DFT results

## Na [P63/mmc]
MACE-MPA-0 (machine-learned potential) results
Voigt–Reuss–Hill shear modulus: 3.28 GPa
aggregate Young's modulus Y (VRH): 8.63 GPa
elastic modulus C11: 12.85 GPa
elastic modulus C12: 7.18 GPa
elastic modulus C13: 3.63 GPa
elastic modulus C33: 16.05 GPa
measured: Na (Im-3m): shear modulus 2.1 GPa (Voigt-Reuss-Hill average of measured elastic constants); Na (bcc, Im-3m): Young's modulus 6.8 GPa

## Au4PO4Br [C2/m]
DFT (PBEsol) results
remark: doubtful
b: 3.515 angstrom
average distance from each atom to its closest neighbor: 2.168 angstrom

## orthorhombic-I ZrO2 [Pbca, No. 61]
rigid-ion Morse (force field) results
atomic volume: 11.9 A^3/atom
measured: ZrO2 (P21/c): volume 11.72 Å³/atom (diffraction)

## AlTaO4 [Cmc21, No. 36], +1.5% biaxial (001) strain at constant perpendicular cell length
r2SCAN meta-GGA results
E_strained − E_unstrained: 6.939 meV per atom
mean biaxial stress (tension positive): 6.074 GPa

## WO3 [P4/nmm, No. 129], (100) in-plane biaxial strain of -1%
PBE+SOC results
calculated minimum direct energy gap: 0.579 eV
measured: unstrained WO3 (P21/c): smallest direct gap 3.5 eV (direct optical gap, photoelectrochemical)

## ordered W0.75Mo0.25Ge0.25Si1.75 [Amm2, No. 38], (010) in-plane biaxial strain of +3%
PET-OMat-S (machine-learned potential) results
E_strained − E_unstrained: 29.49 meV per atom
mean biaxial stress (tension positive): 10.83 GPa

## In2AlSb3 [P-3m1, No. 164]
vdW-DF-C09 results
DOS within ~0.2 eV of EF: 0.576 states/eV per atom

## GeCO4 [P4/nbm, No. 125]
DFT (PBEsol) results
remark: doubtful: it includes the strain energy of another functional's geometry
ΔHf: -0.82 eV atom⁻¹

## SrPbTi2O6 [P4mm, No. 99], in the CaPbTi2O6 lattice
DFT (PBE) results
static dielectric constant ε0: 33.4
measured: unstrained SrPbTi2O6 (alloy, P4mm): static permittivity 813 (298 K, dielectric measurement at 100 Hz)

## MoNb4C2N3 [R-3m, No. 166], at a pressure of 5 GPa
DFT-LDA results
remark: doubtful: the k-mesh, or the interpolation on it, may be too coarse
DOS within ~0.2 eV of EF: 0.492 states/eV per atom

## ScInN2 [R-3m], +0.8% uniaxial strain along [0001]
PET-MAD-S 1.6 (machine-learned potential) results
E_strained − E_unstrained: 0.878 meV per atom
σ_uniaxial (tensile > 0): 2.826 GPa

## ordered In0.5Ga0.25Al0.25Sb [Pmm2, No. 25], uniaxial strain ∥ [010]: +2%
DFT-LDA results
distance from antimony to the furthest atom in its first coordination sphere: 2.792 angstrom
average strain perpendicular to the loading direction: -0.546 %

## paraelectric LiNbO3
PBE0@PBE results
calculated energy band gap: 5.21 eV
measured: LiNbO3 (R3c): band gap 4.0 eV (approximate)

## ordered Ge0.25Si0.75 [R3m, No. 160], +3% biaxial (0001) strain at constant perpendicular cell length
PET-OMat-S (machine-learned potential) results
remark: without LO-TO splitting
highest Γ-point phonon frequency: 461 cm^-1
measured: Ge0.25Si0.75 (diamond-type random alloy, Fd-3m): highest zone-centre phonon 502 cm⁻¹ (film, 300 K, Raman scattering)

## GeSi2O6 [C2, No. 5], uniaxial strain ∥ [100]: -2.4%
PET-OMat-S (machine-learned potential) results
E_strained − E_unstrained: 1.677 meV per atom
σ_uniaxial (tensile > 0): -1.641 GPa

## Cu6MnV2F18 [P-3m1, No. 164]
r2SCAN meta-GGA results
largest single-site spin moment (m_max): 4.610 Bohr magnetons

## Pd2Si [P-62m, No. 189]
DFT-LDA results
DOS within ~0.2 eV of EF: 0.204 states/eV per atom

## rutile HfO2 [P42/mnm], +3% uniaxial strain along [110], other dimensions held
HSE06@PBE results
calculated minimum direct energy gap: 5.719 eV
measured: unstrained HfO2 (monoclinic, P21/c): smallest direct gap 5.61 eV (powder, 300 K, diffuse reflectance)

## Cd2BiCl [R3m, No. 160]
DFT-LDA results
ΔHf: -0.20 eV atom⁻¹

## Mn3Ti2Si3 [Ima2]
DFT (PBE) results
ΔHf: -0.52 eV atom⁻¹

## Bi2OSeCl2 [P-4m2, No. 115], in the Bi2OSCl2 lattice
DFT (PBE) results
calculated energy band gap: 0.85 eV

## Mg3FeTe4 [P-4m2], +3.6% biaxial strain in the (110) plane
DFT-LDA results
largest single-site spin moment (m_max): 2.748 Bohr magnetons
E_strained − E_unstrained: 8.104 meV per atom
mean biaxial stress (tension positive): 1.162 GPa

## LuVAs2Cl2 [Pm, No. 6]
r²SCAN+rVV10 results
calculated energy band gap: 0.68 eV

## CuNi3In2 [P-6m2], +1% biaxial strain in the (0001) plane, other dimensions held
DFT (PBE) results
remark: doubtful
DOS within ~0.2 eV of EF: 0.488 states/eV per atom

## TiNbO4 [P-4m2, No. 115], in the TiGeO4 lattice
SCAN results
DOS within ~0.2 eV of EF: 0.470 states/eV per atom
spin polarization near the Fermi level: 99.93 %
largest single-site spin moment (m_max): 0.627 Bohr magnetons

## SrScCuS3 [Cmcm, No. 63]
DFT (PBE) results
atomic volume: 20.3 A^3/atom

## PtAg [P-6m2, No. 187], +2.25% strain along [0001], no Poisson relaxation
DFT (PBEsol) results
DOS within ~0.2 eV of EF: 0.395 states/eV per atom
Fermi-surface average of vF: 8.743 10⁵ m/s
E_strained − E_unstrained: 6.299 meV per atom
σ_uniaxial (tensile > 0): 6.059 GPa

## Sc5GaN6 [C2/m, No. 12]
DFT (PBE) results
remark: doubtful: the gap is so narrow that the bands may be inverted
effective mass of electrons: 0.24 m₀

## Sc3Ga5BAl3N12 [P31m, No. 157], (10-10) in-plane biaxial strain of -2%
PET-MAD-S 1.6 (machine-learned potential) results
atomic volume: 11.1 A^3/atom

## Sr2NbTiO6 [P4/mmm, No. 123]
SevenNet-l3i5 (machine-learned potential) results
Voigt–Reuss–Hill shear modulus: 81.06 GPa
aggregate Young's modulus Y (VRH): 208.6 GPa
Poisson's ratio (Voigt–Reuss–Hill average): 0.287
vL (polycrystal): 7.184 km s⁻¹
transverse sound velocity vt of the polycrystalline aggregate: 3.928 km s⁻¹
Debye temperature ΘD from the average sound velocity: 554.3 K

## ScGa4AlN6 [Cm]
DFT (PBE) results
calculated energy band gap: 2.57 eV

## AlGaS3 [R3c]
mBJ results
effective mass of electrons: 0.27 m₀